DFT results

| Compound | Symmetry | System | Functional | Remark | Result | experimental value |
|---|---|---|---|---|---|---|
| NbTiBa$_{2}$O$_{6}$ | P4/mmm, no. 123 | ε$_{biax}$ = +2% in the (001) plane | PBE | - | strain normal to the (001) plane -1.208 % | - |
| 4H-SiC | - | uniaxially strained by +3% along [0001] | r2SCAN | - | lowest optical phonon at the zone centre (negative if imaginary) 198.8 cm⁻¹; mean electronic relative permittivity 6.718; long-wavelength refractive index (mean over directions) 2.592; birefringence (extraordinary less ordinary index) 0.100 | SiC (4-layer polytype, P63mc): size of the birefringence 0.0543 (doped, at 584 nm, interference fringes in a prism); unstrained SiC (4-layer polytype, P63mc): electronic permittivity 6.78 (along c, fit to measured refractive indices); unstrained SiC (4H, P63mc): refractive index 2.64 (at 600 nm) |
| GaInN$_{2}$ | R3m, no. 160 | - | HSEsol | - | calculated band gap 1.23 eV | In0.5Ga0.5N (alloy, wurtzite, P63mc): band gap 1.75 eV (film, 295 K, optical absorption) |
| RuNiGe2 | P4/mmm | - | r2SCAN | - | volume 13.2 Å³ per atom | - |
| Rh$_{2}$Ag$_{3}$LiO$_{6}$ | C2/m, no. 12 | uniaxially strained by +3% along [001] | PBE | - | longest distance from Rh to its first shell of neighbours 2.011 Å; mean transverse strain -1.183 % | - |
| AlTi$_{3}$N | Pm$\bar{3}$m, no. 221 | 1.5 GPa | PBEsol+U | without LO-TO splitting | top optical phonon 641 cm⁻¹ | - |
| TbAs | Fm-3m | +0.5% uniaxial strain along [110] | r2SCAN | - | net moment 3.00 μB per atom | - |
| Nb2CN | Imm2 | - | PBE | - | lattice constant a 3.006 Å; lattice constant b 5.734 Å; lattice constant c 5.211 Å; density 7.832 g/cm³; mean distance to the nearest neighbour 2.232 Å; shortest distance from C to its first shell of neighbours 2.240 Å | - |
| NiPS$_{3}$ | C2/m, no. 12 | - | PBE0 | - | net moment 0.00 μB per atom | - |
| Nb$_{2}$S$_{3}$Te | P3m1, no. 156 | - | rev-vdW-DF2 | - | energy of formation -1.00 eV per atom | - |
| Ag$_{3}$RbO$_{2}$ | P$\bar{3}$m1, no. 164 | - | PBEsol | - | hole mass (harmonic mean over directions) 0.752 m_e | - |
| TiNbAlC | P-3m1 | +1.5% biaxial strain in the (0001) plane, other dimensions held | PET-MAD-S 1.6 (machine-learned potential) | - | energy relative to the unstrained cell 7.324 meV/atom; mean in-plane stress, positive in tension 5.309 GPa | - |
| 3R-InCuO$_{2}$ | - | ε$_{biax}$ = -2% in the (0001) plane | GLLB-SC | - | calculated band gap 1.55 eV | - |
| CdIn2Se2Te2 | Aem2 | - | PBE | - | mean electron mass 0.10 electron masses | - |
| Zr$_{5}$HfN$_{6}$ | C2/m, no. 12 | uniaxially strained by +1.5% along [010] | PBEsol | - | density of states within about 0.4 eV of the Fermi level 0.319 states/eV per atom; energy relative to the unstrained cell 2.852 meV/atom; uniaxial stress, positive in tension 5.379 GPa | - |
| rock salt ZnS | - | - | LDA | - | volume 15.3 Å³ per atom | ZnS (P63mc): volume 19.81 Å³/atom (diffraction) |
| B2 AlNi | Pm$\bar{3}$m, no. 221 | - | LDA | doubtful: it includes the strain energy of another functional's geometry | energy relative to the P213 structure -19.35 meV/atom | - |
| CrGaBr6 | - | sheet | HSE06 | - | electron affinity 4.33 eV | - |
| Mo$_{7}$WN$_{8}$ | P3m1, no. 156 | ε$_{biax}$ = -1.5% in the (0001) plane | PET-OMAD-S (machine-learned potential) | - | volume 9.6 Å³ per atom | - |
| Ni$_{2}$GeSi | Pmn2$_{1}$, no. 31 | - | PET-OMat-S (machine-learned potential) | - | volume 12.9 Å³ per atom | - |
| SnOS | P4/nmm, no. 129 | - | r2SCAN+rVV10 | - | energy of formation -0.85 eV per atom | - |
| PdNi3GeSi3 | Pm | at 16 GPa | PBE | - | volume 12.2 Å³ per atom | - |
| Nb$_{3}$HfSi$_{4}$ | Pmmm, no. 47 | - | PBE | - | density of states within about 0.2 eV of the Fermi level 0.480 states/eV per atom | - |
| Al$_{3}$PAsSb | P3m1, no. 156 | - | PBEsol | doubtful | mean electronic relative permittivity 10.18; long-wavelength refractive index (mean over directions) 3.191 | - |